{"compound": "hexagonal CuCNS", "space_group": "P63mc, No. 186", "system": "-1.5% uniaxial strain along [11-20]", "method": "LDA", "computed lowest direct band-gap energy E_dir [eV]": 2.353, "experimental value": "CuCNS (rhombohedral beta-CuCNS, R3m): smallest direct gap 3.84 eV (film, UV-vis absorption)"}
{"compound": "MgCd2ZnSe4", "space_group": "P-42m", "method": "HSEsol", "computed lowest direct band-gap energy E_dir [eV]": 2.076, "hole conductivity effective mass (directional harmonic mean) [m_0]": 0.333}
{"compound": "Cs3Na3Sb2", "space_group": "P3m1", "system": "on the lattice of Cs3Na3Bi2", "method": "PBE0", "computed lowest direct band-gap energy E_dir [eV]": 1.170}
{"compound": "triclinic C4H8N10S8", "space_group": "P-1, No. 2", "method": "rev-vdW-DF2", "computed lowest direct band-gap energy E_dir [eV]": 1.127}
{"compound": "rhombohedral Rb2GeSe2O8", "space_group": "R-3m, No. 166", "method": "HSE06", "computed lowest direct band-gap energy E_dir [eV]": 4.993, "Hill-averaged shear modulus G_H [GPa]": 20.06, "VRH-averaged elastic modulus E [GPa]": 51.85, "C11 [GPa]": 72.79, "C12 [GPa]": 30.08, "C13 [GPa]": 23.50}
{"compound": "monoclinic ordered Cs1.5K0.5AgAs", "space_group": "Pm, No. 6", "method": "DD-r2SCANH", "computed lowest direct band-gap energy E_dir [eV]": 1.986}
{"compound": "chalcopyrite AgInS2", "space_group": "I-42d, No. 122", "system": "+2.25% biaxial strain in the (001) plane", "method": "LDA", "computed lowest direct band-gap energy E_dir [eV]": 0.203, "experimental value": "unstrained AgInS2 (chalcopyrite, I-42d): band gap 1.87 eV (direct)"}
{"compound": "orthorhombic N3Cl", "space_group": "Cmc21, No. 36", "system": "at 4 GPa", "method": "SOGGA11-X", "computed lowest direct band-gap energy E_dir [eV]": 5.596}
{"compound": "monoclinic C5H10N2O5", "space_group": "C2/c, No. 15", "system": "at 1 GPa", "method": "DD-r2SCANH", "computed lowest direct band-gap energy E_dir [eV]": 8.887}
{"compound": "SrCaMgPAs", "space_group": "Cmc21", "system": "+3.6% biaxial strain in the (100) plane, other dimensions held", "method": "PBEsol", "computed lowest direct band-gap energy E_dir [eV]": 1.271}
{"compound": "C17H15NO4", "space_group": "P1", "system": "-1% biaxial strain in the (001) plane", "method": "LDA", "computed lowest direct band-gap energy E_dir [eV]": 2.236}
{"compound": "monoclinic SnGe5SeTe5", "space_group": "Cm, No. 8", "system": "+1.5% uniaxial strain along [001]", "method": "LDA", "computed lowest direct band-gap energy E_dir [eV]": 0.623}
{"compound": "triclinic KGaBr6", "space_group": "P1, No. 1", "system": "-2% uniaxial strain along [001]", "method": "HSE06", "computed lowest direct band-gap energy E_dir [eV]": 3.449}
{"compound": "rhombohedral Al7P4Sb3", "space_group": "R3m, No. 160", "method": "optB88-vdW", "computed lowest direct band-gap energy E_dir [eV]": 0.454}
{"compound": "tetragonal RbLiSe", "space_group": "P4/nmm, No. 129", "system": "+2.4% uniaxial strain along [100]", "method": "PBE0@PBE", "computed lowest direct band-gap energy E_dir [eV]": 4.122}
{"compound": "orthorhombic C2N2S3", "space_group": "Pnma, No. 62", "system": "on the lattice of C2N2Se3", "method": "HSE06+D3(BJ)", "computed lowest direct band-gap energy E_dir [eV]": 3.918}
{"compound": "orthorhombic ordered Hg0.75Zn0.25S0.5Se0.5", "space_group": "Cmm2, No. 35", "system": "-1% uniaxial strain along [100]", "method": "r2SCANh", "computed lowest direct band-gap energy E_dir [eV]": 0.587}
{"compound": "tetragonal MgTiN2", "space_group": "I-42d, No. 122", "method": "DD-RSH-CAM", "computed lowest direct band-gap energy E_dir [eV]": 4.307}
{"compound": "orthorhombic C2H6Cl5SeTa", "space_group": "Cmc21, No. 36", "system": "at 0.5 GPa", "method": "HSE06+D3", "computed lowest direct band-gap energy E_dir [eV]": 3.276, "hole conductivity effective mass (directional harmonic mean) [m_0]": 4.857}
{"compound": "monoclinic ordered AlGaS2.5Se0.5", "space_group": "C2, No. 5", "method": "PBEsol", "computed lowest direct band-gap energy E_dir [eV]": 1.317}
{"compound": "stannite Cu2ZnGeSe4", "system": "+2.25% biaxial strain in the (110) plane", "method": "HSE06", "computed lowest direct band-gap energy E_dir [eV]": 0.719, "E_strain [meV per atom]": 8.339, "average in-plane normal stress (+ tensile, − compressive) [GPa]": 2.681, "experimental value": "unstrained Cu2ZnGeSe4 (I-4): band gap 1.38 eV (powder, diffuse reflectance)"}
{"compound": "tetragonal AgCuAl2S4", "space_group": "I-42m, No. 121", "system": "at 5 GPa", "method": "HSE06", "computed lowest direct band-gap energy E_dir [eV]": 2.876, "hole conductivity effective mass (directional harmonic mean) [m_0]": 0.619}
{"compound": "MgZnSe2", "space_group": "P3m1", "method": "PBEsol+D3", "computed lowest direct band-gap energy E_dir [eV]": 1.926}
{"compound": "monoclinic CaSnCl4", "space_group": "C2/m, No. 12", "system": "on the lattice of CaSnBr4", "method": "r2SCAN+rVV10", "computed lowest direct band-gap energy E_dir [eV]": 3.471}